Computed values

| Formula | Space group | System | Theory | Cell volume per atom [Å³ per atom] | experiment |
|---|---|---|---|---|---|
| B2 RuTi | No. 221 | - | DFT-PBE | 14.6 | volume = 14.47 Å³/atom (diffraction) |
| PbHfO2S | No. 123 | at p = 2.5 GPa | DFT-PBE | 17.3 | - |
| cuprite-structure silver oxide | - | - | DFT-r2SCAN | 17.9 | volume = 17.50 Å³/atom (diffraction) |
| NbV4Ni4P4 | No. 87 | - | DFT-PBE | 12.3 | - |